Computed values

WMoS2Se2, sheet, +1.6% biaxial strain in its plane
functional: Stillinger-Weber (force field)
remark: without LO-TO splitting
highest Γ-point phonon frequency: 485 cm^-1

MgCo2O4 (space group Fd-3m), started as Fd-3m
functional: r²SCAN
heat of formation: -1.85 eV/atom

Cu3CoN (space group R3m), lattice parameters set to Ni3CoN values
functional: LDA
net magnetic moment μ: 0.00 Bohr magnetons per atom

dilead trioxide (space group Cmcm), uniaxial [100] strain of -1%
functional: GGA-PBEsol
CBM effective mass: 0.50 m₀

MnFe2Ni9 (space group Cmmm)
functional: r²SCAN
average DOS within approximately ±0.4 eV of the Fermi level: 0.522 states/eV per atom
degree of spin polarisation around E_F: -41.90 %
maximum local spin moment: 3.610 μ_B

GaAlNAs (space group P3m1), ε_biax = +0.8% in the (0001) plane
functional: GGA-PBEsol
average DOS within approximately ±0.2 eV of the Fermi level: 0.099 states/eV per atom
strain energy per atom: 1.294 meV per atom
average in-plane stress (tensile positive): 1.605 GPa

cubic BaNbO3, ε_biax = -3% in the (001) plane
functional: GGA-PBE
average DOS within approximately ±0.2 eV of the Fermi level: 0.232 states/eV per atom
strain energy per atom: 31.49 meV per atom
average in-plane stress (tensile positive): -12.72 GPa

SbOBr, sheet, on the lattice of VOBr
functional: GGA-PBEsol
average distance from each atom to its closest neighbor: 2.399 Å
thickness d from the bottommost to the topmost atom: 7.174 Å
mean distance between the antimony site and the 4 closest atoms: 2.238 Å

scandium sesquioxide (space group R-3), pressure: 4 GPa
functional: rigid-ion Morse (force field)
V/N: 12.1 Å^3/atom
expt.: Sc2O3 (Ia-3) at ambient pressure: volume = 11.89 Å³/atom (296 K, diffraction)

RuCo4Si10 (space group C2/m), pressure: 2 GPa
functional: PET-OMat-S (machine-learned potential)
V/N: 13.0 Å^3/atom

HfZrTi2O8 (space group C222)
functional: GGA-PBEsol
remark: without LO-TO splitting
highest Γ-point phonon frequency: 843 cm^-1

GePb3 (space group P-4m2), pressure: 3 GPa
functional: GGA-PBEsol
remark: doubtful
average band velocity magnitude at E_F: 6.324 10⁵ m/s

bismuth sesquioxide (space group Fd-3m)
functional: HSE06@PBE
calculated E_gap: 3.88 eV
expt.: Bi2O3 (phase not stated): band gap = 2.8 eV (n-type electrode)

AlB5P6 (space group Cm)
functional: GGA-PBE
remark: doubtful: the gap is so narrow that the bands may be inverted
direction-averaged hole mass m_h (harmonic mean): 0.391 m₀

ordered Ga0.25Al0.75As (space group Amm2), [100] axis strained by +3%, remaining dimensions unchanged
functional: GGA-PBEsol
remark: doubtful
orientationally averaged refractive index in the long-wavelength limit: 3.299
expt.: Ga0.25Al0.75As (alloy, F-43m): refractive index = 3.08 (film, at 1310 nm, m-line grating coupling)

Hf2WMoO8 (space group Cmmm)
functional: GGA-PBEsol
net magnetic moment μ: 0.16 Bohr magnetons per atom